Relaxed structures from a DFT study of interstitial Fe in InP (F-43m)

They can include metastable forms and reference structures, such as a clean host or a free molecule. Learned potentials proposed many of the starting structures, and made any amorphous part.

A periodic cell (FeIn27P27, atomic moments summing to 2.1 μB), relaxed in r2SCAN+rVV10 with forces of up to 0.13 eV/Å left:
55
Lattice="-8.8286 0 8.8286 0 8.8286 8.8286 -8.8286 8.8286 0" pbc="T T T"
In -5.855 2.968 2.968
In -8.822 5.904 2.951
In -5.883 8.727 3.004
In -8.953 11.75 3.049
P -4.379 4.433 4.444
P -7.364 7.329 4.477
P -10.346 10.244 4.493
In -8.791 2.996 5.892
In -11.76 5.894 5.904
In -5.837 5.903 5.929
In -8.824 8.818 5.94
In -14.661 8.858 5.887
In -11.747 11.81 5.937
In -5.948 11.759 6.075
P -4.367 7.455 7.309
P -10.185 13.288 7.303
P -7.315 4.433 7.393
P -10.297 7.337 7.409
P -13.213 10.323 7.393
P -7.383 10.246 7.469
In -2.764 6.056 8.705
In -8.716 0.156 8.863
In -11.75 2.964 8.86
In -14.697 5.913 8.854
In -8.792 5.894 8.869
In -5.848 8.8 8.891
In -11.748 8.855 8.86
In -8.831 11.809 8.871
In -14.616 11.854 8.869
P -13.056 13.397 10.157
P -10.28 4.424 10.337
P -13.212 7.364 10.328
P -10.292 10.327 10.335
P -4.389 10.308 10.331
P -7.331 13.263 10.328
P -10.19 16.288 10.303
P -7.309 7.318 10.364
P -16.073 10.415 10.457
In -11.788 11.853 11.731
In -14.632 14.604 11.747
In -11.737 5.909 11.805
In -8.784 8.858 11.773
In -11.774 17.629 11.784
Fe -14.873 11.65 12.03
P -10.285 7.423 13.245
P -13.348 10.405 13.212
P -10.291 13.259 13.248
P -13.245 16.149 13.246
P -7.325 10.324 13.262
P -16.182 13.167 13.291
In -8.744 6 14.687
In -11.752 8.974 14.668
P -10.26 10.36 16.201
P -13.227 13.256 16.227
P -16.126 16.255 16.225

A periodic cell (FeIn27P27, charge +1, atomic moments summing to 2.8 μB), relaxed in r2SCAN+rVV10 with forces of up to 0.16 eV/Å left:
55
Lattice="-8.8286 0 8.8286 0 8.8286 8.8286 -8.8286 8.8286 0" pbc="T T T"
In -0.026 0.038 0.022
In -5.916 5.894 0.024
In -2.886 0.049 2.87
In -5.879 8.784 2.918
P -4.394 4.387 4.398
P -7.339 7.324 4.403
P -10.257 10.305 4.396
In -11.61 5.878 5.822
In -5.863 5.859 5.865
In -14.704 8.826 5.891
In -8.823 8.796 5.853
In -2.915 8.784 5.878
In -5.889 11.563 5.874
In -11.754 11.754 5.863
In -8.856 14.714 5.918
P -7.326 4.38 7.335
P -4.395 7.322 7.342
P -13.205 10.264 7.337
P -10.268 7.338 7.361
P -7.377 10.225 7.382
P -10.29 13.204 7.356
In -8.79 5.857 8.8
In -11.757 8.805 8.822
In -5.853 8.79 8.819
In -14.692 11.731 8.789
In -8.824 11.749 8.829
In -11.752 14.694 8.805
P -10.284 4.418 10.272
P -13.223 7.324 10.282
P -7.345 7.334 10.283
P -16.154 10.295 10.301
P -10.282 10.262 10.293
P -4.404 10.31 10.251
P -13.199 13.179 10.255
P -7.347 13.208 10.291
P -10.288 16.151 10.292
In -5.814 5.873 11.632
In -8.795 2.97 11.734
In -11.76 5.865 11.76
In -8.813 8.803 11.764
In -11.757 11.737 11.765
In -5.862 11.755 11.757
In -8.801 14.695 11.754
P -10.277 7.323 13.226
P -13.208 10.224 13.211
P -7.322 10.259 13.216
P -10.241 13.176 13.207
P -13.188 16.174 13.225
P -16.12 13.234 13.319
Fe -14.395 14.431 14.37
In -8.778 11.728 14.698
P -13.322 13.259 16.092
P -10.302 10.299 16.155
P -16.205 16.206 16.204
In -11.757 11.805 17.607

A periodic cell (FeIn64P64, charge +1, atomic moments summing to 2.9 μB), relaxed in r2SCAN+rVV10:
129
Lattice="-11.7714 0 11.7714 0 11.7714 11.7714 -11.7714 11.7714 0" pbc="T T T"
In -0.005 0.017 0.012
In -5.882 5.88 0.015
In -8.834 8.829 0.01
In -2.93 0.018 2.938
In -5.888 2.941 2.946
In -8.83 5.883 2.946
In -2.957 5.881 2.94
In -5.891 8.825 2.948
In -8.837 11.754 2.931
P -4.417 4.41 4.417
P -7.358 7.351 4.416
P -10.3 10.293 4.414
P -13.227 13.26 4.418
In -5.886 0.004 5.887
In -8.828 2.942 5.886
In -2.959 2.93 5.884
In -11.768 5.883 5.884
In -5.889 5.883 5.888
In -0.098 5.897 5.919
In -14.704 8.829 5.88
In -8.829 8.823 5.886
In -2.954 8.829 5.891
In -11.783 11.754 5.878
In -5.874 11.754 5.894
In -8.831 14.577 5.884
P -7.357 4.409 7.358
P -10.298 7.351 7.356
P -4.417 7.353 7.359
P -13.244 10.293 7.359
P -7.357 10.293 7.358
P -16.19 13.236 7.365
P -10.321 13.207 7.379
P -13.267 16.159 7.378
In -8.828 0.005 8.829
In -11.768 2.941 8.826
In -5.886 2.946 8.829
In -14.699 5.881 8.832
In -8.827 5.883 8.826
In -2.952 5.892 8.839
In -17.653 8.827 8.832
In -11.766 8.825 8.823
In -5.885 8.827 8.83
In -14.716 11.765 8.828
In -8.821 11.754 8.84
In -2.956 11.79 8.833
In -11.779 14.702 8.837
In -8.863 17.672 8.927
P -10.297 4.41 10.298
P -13.238 7.359 10.297
P -7.356 7.352 10.298
P -16.182 10.293 10.303
P -10.301 10.293 10.302
P -4.417 10.304 10.297
P -19.121 13.236 10.297
P -13.246 13.23 10.305
P -7.361 13.259 10.285
P -16.182 16.183 10.304
P -10.319 16.16 10.324
P -13.237 19.134 10.294
In -14.715 2.946 11.77
In -8.831 2.93 11.756
In -11.774 5.881 11.758
In -5.877 5.892 11.763
In -14.714 8.82 11.772
In -8.824 8.829 11.761
In -2.943 8.842 11.771
In -17.658 11.765 11.77
In -11.77 11.765 11.774
In -5.881 11.789 11.759
In -14.714 14.709 11.772
In -8.826 14.702 11.787
In -11.781 17.664 11.78
P -13.244 4.425 13.242
P -16.19 7.359 13.248
P -10.311 7.363 13.23
P -19.127 10.293 13.242
P -13.245 10.293 13.242
P -7.367 10.315 13.229
P -16.181 13.231 13.24
P -10.306 13.237 13.247
P -4.414 13.249 13.243
P -19.109 16.16 13.22
P -13.246 16.183 13.239
P -7.359 16.181 13.246
P -16.191 19.135 13.248
P -10.3 19.124 13.245
P -13.239 22.075 13.246
P -22.068 13.259 13.258
In -8.794 5.9 14.619
In -11.765 2.978 14.72
In -11.775 8.827 14.711
In -5.868 8.885 14.696
In -14.713 11.765 14.716
In -8.829 11.777 14.714
In -17.649 14.703 14.707
In -11.771 14.718 14.714
In -14.705 17.664 14.704
In -11.772 20.599 14.713
P -13.257 7.363 16.175
P -16.184 10.293 16.185
P -10.307 10.296 16.179
P -19.107 13.207 16.165
P -13.238 13.236 16.179
P -7.358 13.238 16.188
P -22.009 16.225 16.249
P -16.161 16.161 16.166
P -10.299 16.18 16.186
P -19.115 19.11 16.175
P -13.24 19.124 16.185
P -16.171 22.086 16.195
In -17.558 17.67 17.625
In -8.828 8.871 17.658
In -11.771 11.777 17.657
In -14.698 14.702 17.659
Fe -20.598 17.648 17.661
P -13.257 10.315 19.119
P -10.297 13.238 19.128
P -16.201 13.26 19.124
P -19.194 16.228 19.064
P -13.239 16.181 19.126
P -22.084 19.109 19.14
P -16.17 19.134 19.14
P -19.121 22.067 19.137
In -11.789 8.884 20.617
In -17.666 14.749 20.591
P -13.243 13.249 22.072
P -16.186 16.196 22.07
P -19.117 19.134 22.086
P -22.062 22.086 22.086

A periodic cell (FeIn64P64, charge +3, atomic moments summing to 4.2 μB), relaxed in r2SCAN+rVV10:
129
Lattice="-11.7714 0 11.7714 0 11.7714 11.7714 -11.7714 11.7714 0" pbc="T T T"
In -5.878 5.881 0.032
In -8.834 8.836 0.034
In -5.889 2.947 2.949
In -0.041 2.902 2.902
In -2.974 5.881 2.937
In -8.835 11.741 2.938
In -8.826 5.885 2.957
In -11.765 8.822 2.95
In -5.893 8.822 2.952
P -4.422 4.417 4.417
P -7.357 7.355 4.417
P -10.296 10.291 4.419
P -13.24 13.245 4.435
In -5.878 0.032 5.881
In -2.972 2.938 5.88
In -8.827 2.954 5.887
In -11.758 5.885 5.888
In -5.897 5.885 5.886
In -0.172 5.891 5.887
In -14.681 8.836 5.881
In -8.827 8.816 5.887
In -2.975 8.836 5.892
In -11.776 11.741 5.88
In -5.88 11.742 5.893
In -8.828 14.545 5.886
P -7.358 4.415 7.356
P -10.297 7.355 7.357
P -4.423 7.353 7.354
P -13.241 10.301 7.368
P -7.359 10.291 7.355
P -16.185 13.245 7.368
P -10.326 13.213 7.386
P -13.273 16.16 7.385
In -8.834 0.032 8.837
In -11.766 2.947 8.825
In -5.892 2.951 8.822
In -14.683 5.881 8.836
In -8.828 5.885 8.817
In -2.973 5.893 8.835
In -17.641 8.847 8.846
In -11.762 8.822 8.821
In -5.89 8.822 8.823
In -8.821 11.742 8.835
In -14.711 11.775 8.829
In -2.944 11.771 8.843
In -11.783 14.705 8.842
In -0.043 8.874 8.873
In -5.844 14.675 8.87
In -8.83 17.664 9.001
P -10.297 4.417 10.292
P -13.242 7.37 10.3
P -7.36 7.354 10.291
P -16.177 10.313 10.309
P -10.309 10.302 10.3
P -4.419 10.292 10.295
P -19.118 13.245 10.301
P -13.248 13.241 10.306
P -7.375 13.245 10.299
P -16.186 16.177 10.3
P -10.326 16.161 10.333
P -13.24 19.109 10.299
In -8.835 2.938 11.742
In -11.778 5.881 11.74
In -5.879 5.893 11.741
In -8.822 8.836 11.739
In -14.714 8.832 11.772
In -2.942 8.841 11.772
In -17.657 11.775 11.774
In -11.771 11.776 11.77
In -5.871 11.771 11.771
In -0.013 11.771 11.774
In -14.713 14.717 11.772
In -8.821 14.71 11.803
In -2.942 14.7 11.772
In -11.777 17.665 11.804
P -13.24 4.434 13.245
P -16.185 7.37 13.244
P -10.329 7.388 13.211
P -19.118 10.301 13.245
P -13.251 10.313 13.234
P -7.377 10.299 13.245
P -22.051 13.245 13.246
P -16.179 13.241 13.237
P -10.309 13.245 13.243
P -4.418 13.246 13.25
P -19.101 16.16 13.212
P -13.241 16.177 13.245
P -16.187 19.109 13.246
P -7.358 16.189 13.252
P -10.295 19.125 13.254
P -13.236 22.064 13.25
In -8.826 5.891 14.542
In -11.787 8.848 14.698
In -5.841 8.874 14.671
In -14.716 11.775 14.714
In -8.822 11.804 14.708
In -2.94 11.771 14.702
In -17.644 14.705 14.702
In -11.763 14.723 14.723
In -14.682 17.664 14.709
P -13.274 7.388 16.156
P -16.186 10.302 16.176
P -10.329 10.334 16.158
P -19.1 13.213 16.158
P -13.242 13.245 16.176
P -7.359 13.251 16.19
P -16.153 16.16 16.16
P -10.297 16.187 16.189
P -13.233 19.125 16.191
P -16.186 22.07 16.207
P -22.001 16.259 16.255
P -19.198 19.063 16.255
In -8.828 9.004 17.657
In -11.778 11.804 17.663
In -14.683 14.71 17.665
Fe -20.599 17.653 17.658
In -17.485 17.664 17.656
P -13.241 10.299 19.109
P -16.187 13.245 19.11
P -10.296 13.252 19.127
P -13.233 16.189 19.128
P -19.197 16.258 19.06
P -22.002 19.063 19.059
P -16.153 19.159 19.159
P -19.1 22.105 19.158
P -13.237 13.247 22.067
P -16.187 16.205 22.071
P -19.099 19.159 22.105
P -22.051 22.07 22.072

A periodic cell (FeIn27P27, atomic moments summing to 2 μB), relaxed in r2SCAN+rVV10 with forces of up to 0.23 eV/Å left:
55
Lattice="-8.8286 0 8.8286 0 8.8286 8.8286 -8.8286 8.8286 0" pbc="T T T"
In -2.898 2.941 0.069
In -2.868 0.072 2.935
In -5.901 2.966 2.947
In -8.851 5.901 2.963
In -5.885 8.844 2.958
P -4.425 4.427 4.414
P -7.362 7.365 4.424
P -10.244 10.358 4.432
In -2.966 2.943 5.877
In -8.848 2.973 5.907
In -11.774 5.864 5.918
In -5.889 5.905 5.892
In -0.171 5.926 5.928
In -8.836 8.832 5.899
In -2.961 8.874 5.912
In -5.892 11.773 5.949
P -13.265 10.29 7.334
P -7.357 4.429 7.365
P -10.314 7.359 7.364
P -4.417 7.371 7.369
P -7.382 10.3 7.387
P -10.36 13.219 7.389
In -5.875 2.955 8.816
In -8.845 5.897 8.826
In -17.567 8.845 8.805
In -11.801 8.831 8.816
In -5.882 8.854 8.829
In -8.859 11.774 8.847
In -2.946 5.92 8.855
In -5.914 14.694 8.875
P -13.265 7.362 10.3
P -7.4 7.407 10.266
P -16.156 10.335 10.32
P -10.352 10.31 10.302
P -4.418 10.302 10.328
P -7.397 13.231 10.329
P -13.253 13.254 10.297
P -10.256 16.214 10.282
P -10.258 4.429 10.355
In -5.886 5.974 11.662
In -11.789 5.903 11.765
In -8.856 8.858 11.771
In -11.801 11.795 11.793
In -17.544 11.866 11.845
P -10.353 7.404 13.234
P -7.407 10.35 13.227
P -13.147 16.161 13.187
P -13.268 10.327 13.271
P -10.314 13.243 13.259
P -16.11 13.394 13.393
Fe -14.889 15.169 14.342
In -5.895 8.912 14.626
P -16.174 16.087 16.148
P -10.279 10.3 16.214
P -13.225 13.229 16.25

A periodic cell (FeIn27P27, charge +1, atomic moments summing to 2.8 μB), relaxed in r2SCAN+rVV10 with forces of up to 0.19 eV/Å left:
55
Lattice="-8.8286 0 8.8286 0 8.8286 8.8286 -8.8286 8.8286 0" pbc="T T T"
In -0.064 2.953 2.928
In -2.996 5.874 2.925
P -4.432 4.327 4.355
P -7.373 7.367 4.443
P -10.337 10.271 4.377
Fe -5.335 8.233 5.34
In -2.969 2.896 5.86
In -5.933 5.665 5.854
In -8.897 8.837 5.887
In -5.935 11.782 5.867
P -10.348 7.33 7.32
P -4.5 7.378 7.308
P -13.28 10.266 7.324
P -7.41 10.306 7.333
P -10.334 13.224 7.301
P -7.429 4.358 7.36
In -5.897 2.925 8.79
In -8.882 5.887 8.802
In -2.959 5.872 8.772
In -11.809 8.802 8.786
In -5.959 8.842 8.817
In -0.024 8.794 8.793
In -8.883 11.785 8.815
In -2.998 11.776 8.811
In -5.922 14.687 8.775
P -16.265 10.332 10.239
P -10.349 4.412 10.272
P -13.279 7.322 10.252
P -7.384 7.324 10.26
P -10.328 10.257 10.257
P -4.441 10.266 10.258
P -13.266 13.225 10.256
P -7.374 13.226 10.273
P -10.33 16.17 10.262
In -14.776 8.857 11.581
In -5.908 5.87 11.729
In -8.842 8.804 11.717
In -2.979 8.808 11.736
In -11.78 11.749 11.708
In -5.929 11.717 11.715
In -8.843 14.706 11.727
P -10.288 7.31 13.19
P -13.287 10.277 13.242
P -7.393 10.266 13.203
P -16.207 13.221 13.193
P -10.328 13.227 13.205
P -13.277 16.165 13.203
In -8.829 5.854 14.679
In -11.602 8.846 14.688
In -5.917 8.808 14.671
In -8.859 11.752 14.655
In -11.809 14.7 14.665
P -13.269 13.228 16.145
P -16.213 16.165 16.148
P -10.296 10.325 16.2

A periodic cell (FeIn27P27, charge +3, net moment 5 μB), relaxed in HSE06:
55
Lattice="-8.8286 0 8.8286 0 8.8286 8.8286 -8.8286 8.8286 0" pbc="T T T"
In -2.936 2.958 0.05
In -5.868 5.888 0.049
In -2.932 0.04 2.969
In -5.856 2.96 2.975
In -0.137 2.979 2.97
In -8.781 5.888 2.965
In -2.935 5.888 2.979
In -5.859 8.688 2.97
P -4.39 4.423 4.441
P -7.352 7.354 4.468
P -10.286 10.295 4.465
In -5.863 0.041 5.899
In -8.782 2.958 5.896
In -2.93 2.968 5.899
In -11.732 5.924 5.928
In -5.85 5.888 5.895
In -8.801 8.851 5.919
In -0.023 5.971 5.959
In -2.881 8.829 5.95
In -5.863 11.813 6.076
P -7.363 4.465 7.365
P -10.275 7.394 7.384
P -4.423 7.38 7.377
P -13.195 10.297 7.371
P -7.349 10.301 7.405
P -10.274 13.229 7.386
In -5.861 2.979 8.695
In -8.816 5.931 8.842
In -2.871 5.97 8.808
In -0.014 8.823 8.816
In -11.741 8.852 8.855
In -5.854 8.871 8.873
In -8.786 11.804 8.874
P -10.293 4.465 10.295
P -13.192 7.354 10.305
P -7.358 7.398 10.301
P -10.255 10.3 10.309
P -4.391 10.319 10.336
P -7.321 13.249 10.339
P -16.088 10.382 10.402
P -13.274 13.202 10.387
P -10.265 16.206 10.368
In -5.861 6.074 11.8
In -8.787 8.871 11.805
Fe -14.689 11.797 11.8
In -11.583 11.813 11.796
P -10.283 7.38 13.234
P -13.289 10.389 13.198
P -16.102 13.202 13.213
P -7.324 10.32 13.267
P -10.25 13.29 13.305
P -13.189 16.222 13.301
P -10.274 10.358 16.215
P -13.184 13.29 16.239
P -16.122 16.205 16.223

A periodic cell (FeIn27P27, charge +2, net moment 4 μB), relaxed in HSE06 with forces of up to 0.15 eV/Å left:
55
Lattice="-8.8286 0 8.8286 0 8.8286 8.8286 -8.8286 8.8286 0" pbc="T T T"
In -2.928 2.959 0.045
In -5.869 5.898 0.041
In -5.859 2.966 2.972
In -0.106 2.975 2.979
In -8.792 5.898 2.961
In -2.925 5.897 2.983
In -5.862 8.715 2.971
In -11.756 8.858 2.966
P -4.389 4.426 4.442
P -7.347 7.352 4.464
P -10.292 10.298 4.461
In -8.789 2.959 5.902
In -11.738 5.917 5.922
In -5.849 5.896 5.905
In -8.802 8.85 5.916
In -14.693 8.859 5.903
In -11.754 11.799 5.905
In -0.019 5.967 5.955
In -5.865 11.806 6.051
P -7.352 4.454 7.369
P -10.272 7.383 7.386
P -4.408 7.388 7.376
P -13.199 10.298 7.368
P -7.345 10.298 7.407
P -10.272 13.246 7.387
In -5.853 2.976 8.724
In -8.829 0.022 8.83
In -2.879 5.966 8.809
In -8.809 5.919 8.85
In -11.743 8.849 8.856
In -5.851 8.862 8.872
In -8.792 11.8 8.867
P -10.29 4.455 10.309
P -13.196 7.354 10.313
P -7.348 7.391 10.312
P -10.252 10.297 10.313
P -4.389 10.321 10.337
P -7.327 13.255 10.333
P -10.266 16.211 10.346
P -16.109 10.352 10.38
P -13.231 13.221 10.356
In -5.859 6.029 11.799
In -8.788 8.862 11.809
Fe -14.701 11.833 11.788
In -11.608 11.804 11.793
P -13.269 10.365 13.218
P -10.283 7.389 13.253
P -7.323 10.321 13.27
P -16.133 13.222 13.256
P -10.252 13.284 13.294
P -13.197 16.217 13.291
In -11.732 8.86 14.758
P -10.275 10.348 16.214
P -13.193 13.284 16.238
P -16.14 16.212 16.223

A periodic cell (FeIn27P27, charge +1, net moment 3 μB), relaxed in HSE06:
55
Lattice="-8.8286 0 8.8286 0 8.8286 8.8286 -8.8286 8.8286 0" pbc="T T T"
In -2.926 2.96 0.039
In -5.869 5.898 0.028
In -5.86 2.965 2.971
In -0.061 2.978 3.009
In -8.803 5.898 2.961
In -2.916 5.896 2.982
In -5.863 8.719 2.97
In -11.754 8.851 2.972
P -4.387 4.425 4.445
P -7.348 7.345 4.465
P -10.292 10.3 4.465
In -8.792 2.96 5.905
In -11.745 5.902 5.914
In -5.85 5.895 5.916
In -8.807 8.843 5.92
In -14.686 8.852 5.904
In -11.74 11.809 5.923
In -5.896 11.813 6.002
P -7.338 4.435 7.38
P -10.273 7.362 7.387
P -4.403 7.405 7.365
P -13.197 10.301 7.371
P -7.348 10.301 7.404
P -10.271 13.286 7.386
In -5.82 2.984 8.776
In -2.893 5.986 8.83
In -8.796 0.066 8.858
In -8.802 5.902 8.859
In -11.74 8.843 8.853
In -5.862 8.852 8.869
In -8.808 11.809 8.85
P -10.281 4.435 10.323
P -13.197 7.346 10.311
P -7.336 7.369 10.325
P -10.255 10.301 10.31
P -4.391 10.316 10.334
P -13.191 13.262 10.311
P -7.331 13.255 10.328
P -10.25 16.233 10.341
P -16.098 10.357 10.394
In -5.857 5.949 11.801
In -8.791 8.852 11.799
Fe -14.686 11.793 11.803
In -11.656 11.81 11.765
P -13.283 10.363 13.204
P -10.297 7.406 13.257
P -7.325 10.316 13.268
P -16.178 13.259 13.291
P -10.262 13.266 13.28
P -13.208 16.198 13.279
In -11.756 8.895 14.735
In -8.827 5.986 14.763
P -10.275 10.342 16.213
P -13.208 13.265 16.225
P -16.145 16.231 16.235

A periodic cell (FeIn27P27, net moment 2 μB), relaxed in HSE06 with forces of up to 0.12 eV/Å left:
55
Lattice="-8.8286 0 8.8286 0 8.8286 8.8286 -8.8286 8.8286 0" pbc="T T T"
In -0.026 0.05 0.023
P -4.393 4.399 4.396
P -7.341 7.333 4.394
P -10.282 10.282 4.4
In -5.891 0.038 5.892
In -5.866 5.871 5.866
In -8.827 8.798 5.862
In -5.851 11.583 5.853
In -11.747 11.764 5.865
P -7.338 4.399 7.341
P -10.287 7.322 7.34
P -4.393 7.331 7.344
P -13.213 10.294 7.346
P -10.27 13.222 7.34
P -7.352 10.232 7.359
In -8.812 5.868 8.818
In -11.756 8.809 8.806
In -5.859 8.794 8.833
In -14.696 11.756 8.8
In -8.805 11.753 8.807
In -11.73 14.7 8.794
P -13.184 13.201 10.237
P -10.283 4.393 10.286
P -13.222 7.332 10.274
P -7.33 7.317 10.298
P -16.16 10.307 10.307
P -10.273 10.27 10.279
P -4.397 10.282 10.288
P -7.335 13.224 10.271
P -10.294 16.171 10.297
In -14.702 8.788 11.735
In -5.866 11.765 11.749
In -14.647 14.657 11.676
In -8.792 14.701 11.73
In -11.751 5.873 11.752
In -8.803 8.806 11.758
In -11.756 11.748 11.756
In -17.626 11.784 11.776
In -11.772 17.627 11.773
P -10.273 7.333 13.225
P -13.193 10.21 13.195
P -7.345 10.295 13.217
P -10.237 13.203 13.186
P -16.164 13.239 13.308
P -13.271 16.187 13.28
Fe -14.264 14.172 14.271
In -11.737 8.788 14.704
In -8.802 11.758 14.697
In -17.644 14.735 14.736
In -11.665 14.668 14.651
P -10.308 10.31 16.16
P -13.301 13.248 16.162
P -16.209 16.241 16.207
In -11.78 11.786 17.627
In -14.736 14.739 17.64

A periodic cell (FeIn27P27, charge +4), relaxed in HSE06 with forces of up to 0.18 eV/Å left:
55
Lattice="-8.8286 0 8.8286 0 8.8286 8.8286 -8.8286 8.8286 0" pbc="T T T"
In -0.088 0.105 0.098
In -2.865 2.882 0.054
In -5.86 5.872 0.194
In -2.834 0.102 2.825
In -0.065 2.872 2.86
In -5.877 2.95 2.961
In -8.781 5.865 2.969
In -2.961 5.863 2.965
In -5.869 8.782 2.974
P -4.407 4.389 4.412
P -7.331 7.323 4.42
P -10.276 10.282 4.463
In -5.876 0.173 5.875
In -8.786 2.949 5.873
In -2.961 2.948 5.882
In -11.557 5.874 5.886
In -5.871 5.854 5.878
In -0.19 5.877 5.863
In -8.782 8.781 5.879
In -2.961 8.785 5.874
In -5.871 11.575 5.875
P -7.337 4.39 7.344
P -4.409 7.325 7.335
P -10.256 7.371 7.388
P -13.2 10.292 7.383
P -7.37 10.261 7.37
P -10.308 13.194 7.371
In -5.868 2.951 8.793
In -8.785 5.864 8.788
In -2.962 5.866 8.784
In -11.742 8.824 8.839
In -5.874 8.785 8.777
In -8.821 11.751 8.823
P -10.289 4.452 10.289
P -13.192 7.371 10.326
P -7.382 7.377 10.254
P -16.113 10.286 10.312
P -10.288 10.298 10.288
P -4.458 10.29 10.271
P -13.204 13.196 10.27
P -7.369 13.194 10.314
P -10.285 16.103 10.292
In -5.887 5.877 11.556
In -8.836 8.828 11.738
In -11.752 11.752 11.756
P -10.318 7.374 13.192
P -13.201 10.261 13.21
P -7.377 10.294 13.198
P -10.262 13.193 13.211
P -16.011 13.38 13.392
P -13.36 16.009 13.369
Fe -14.705 14.749 14.701
P -13.391 13.383 16.015
P -16.039 16.008 16.044
P -10.299 10.288 16.123

A periodic cell (FeIn27P27, charge -2, net moment 2 μB), relaxed in HSE06 with forces of up to 0.14 eV/Å left:
55
Lattice="-8.8286 0 8.8286 0 8.8286 8.8286 -8.8286 8.8286 0" pbc="T T T"
In -5.863 8.746 2.894
P -4.389 4.389 4.397
P -7.343 7.327 4.393
P -10.26 10.288 4.381
In -11.579 5.86 5.781
In -5.867 5.867 5.873
In -8.835 8.787 5.872
In -2.896 8.755 5.861
In -5.899 11.494 5.886
In -11.745 11.743 5.872
P -7.337 4.381 7.344
P -13.2 10.247 7.336
P -10.244 13.196 7.326
P -10.295 7.342 7.374
P -4.385 7.329 7.351
P -7.412 10.212 7.423
In -11.7 14.683 8.747
In -8.817 0.026 8.808
In -8.807 5.866 8.818
In -5.866 8.784 8.84
In -14.665 11.734 8.774
In -5.871 14.691 8.82
In -11.677 8.887 8.892
In -8.899 11.683 8.904
P -13.151 13.196 10.121
P -10.28 4.369 10.273
P -13.202 7.325 10.253
P -7.361 7.341 10.309
P -16.144 10.291 10.292
P -4.377 10.296 10.256
P -7.322 13.195 10.253
P -10.259 16.162 10.265
P -10.434 10.428 10.438
In -5.772 5.856 11.587
In -11.74 5.872 11.746
In -8.887 8.889 11.682
In -8.739 14.685 11.706
In -11.748 17.631 11.742
In -5.867 11.743 11.75
In -17.569 11.808 11.795
In -12.473 12.427 12.478
P -10.247 7.326 13.209
P -13.244 10.095 13.236
P -7.327 10.246 13.208
P -10.119 13.206 13.159
P -13.211 16.208 13.245
P -16.122 13.225 13.347
Fe -14.017 13.974 13.992
In -8.77 11.738 14.667
In -17.638 14.688 14.699
In -14.68 17.641 14.689
P -10.297 10.302 16.143
P -13.358 13.265 16.093
P -16.176 16.186 16.18
In -11.815 11.827 17.551

A periodic cell (FeIn27P27, charge -1, net moment 1 μB), relaxed in HSE06:
55
Lattice="-8.8286 0 8.8286 0 8.8286 8.8286 -8.8286 8.8286 0" pbc="T T T"
In -5.882 5.865 0.032
In -8.784 5.868 2.915
P -4.397 4.398 4.398
P -7.344 7.345 4.401
P -10.282 10.293 4.388
In -5.89 11.581 5.849
In -5.871 5.876 5.868
In -14.705 8.835 5.893
In -8.838 8.806 5.865
In -11.753 11.757 5.867
In -8.831 14.719 5.909
P -7.338 4.397 7.345
P -10.287 7.319 7.342
P -4.396 7.338 7.348
P -13.219 10.29 7.349
P -10.282 13.216 7.348
P -7.371 10.233 7.376
In -8.831 0.03 8.824
In -8.815 5.868 8.823
In -11.753 8.809 8.809
In -5.861 8.805 8.834
In -14.688 11.756 8.809
In -8.818 11.753 8.829
In -11.731 14.706 8.8
P -13.189 13.216 10.233
P -10.288 4.383 10.28
P -13.215 7.342 10.282
P -7.334 7.325 10.294
P -16.157 10.298 10.299
P -10.293 10.274 10.295
P -4.392 10.304 10.268
P -7.35 13.21 10.296
P -10.277 16.173 10.291
In -14.691 8.791 11.742
In -2.935 8.818 11.749
In -14.646 14.689 11.684
In -11.747 5.875 11.75
In -8.811 8.807 11.761
In -17.607 11.788 11.779
In -11.774 11.772 11.775
In -5.874 11.751 11.758
P -10.276 7.333 13.236
P -13.204 10.215 13.202
P -7.339 10.271 13.233
P -10.215 13.199 13.18
P -16.188 13.231 13.325
P -13.224 16.223 13.273
Fe -14.195 14.137 14.17
In -11.654 14.661 14.641
In -11.744 8.796 14.699
In -8.798 11.748 14.691
P -13.344 13.275 16.133
P -10.305 10.309 16.164
P -16.18 16.194 16.21
In -11.813 11.826 17.585

A periodic cell (FeIn27P27, charge +4, net moment 4 μB), relaxed in HSE06:
55
Lattice="-8.8286 0 8.8286 0 8.8286 8.8286 -8.8286 8.8286 0" pbc="T T T"
In -2.902 2.913 0.04
In -0.057 0.068 0.058
In -5.889 5.895 0.165
In -2.884 0.068 2.884
In -0.044 2.91 2.899
In -5.881 2.961 2.959
In -8.81 5.889 2.962
In -2.962 5.88 2.963
In -5.891 8.811 2.964
P -4.415 4.4 4.423
P -7.348 7.333 4.425
P -10.291 10.29 4.455
In -5.886 0.169 5.885
In -8.811 2.962 5.888
In -2.954 2.959 5.889
In -11.606 5.896 5.881
In -5.881 5.883 5.89
In -0.165 5.894 5.888
In -8.808 8.812 5.883
In -2.959 8.811 5.893
In -5.885 11.605 5.885
P -7.348 4.4 7.355
P -4.413 7.332 7.356
P -10.278 7.37 7.387
P -13.214 10.307 7.386
P -7.375 10.266 7.383
P -10.313 13.209 7.383
In -5.884 2.958 8.816
In -8.807 5.88 8.808
In -2.953 5.886 8.818
In -11.759 8.843 8.841
In -5.875 8.811 8.81
In -8.828 11.77 8.835
P -10.299 4.442 10.299
P -13.213 7.37 10.324
P -7.384 7.371 10.278
P -16.146 10.291 10.31
P -10.3 10.3 10.301
P -4.45 10.293 10.293
P -13.219 13.208 10.284
P -7.375 13.21 10.321
P -10.295 16.138 10.303
In -5.881 5.894 11.606
In -8.84 8.845 11.757
In -11.767 11.771 11.771
P -10.319 7.372 13.213
P -13.217 10.265 13.222
P -7.383 10.309 13.214
P -10.28 13.209 13.223
P -16.116 13.29 13.312
P -13.301 16.112 13.304
Fe -14.714 14.713 14.714
P -10.305 10.293 16.148
P -13.311 13.293 16.117
P -16.124 16.111 16.126
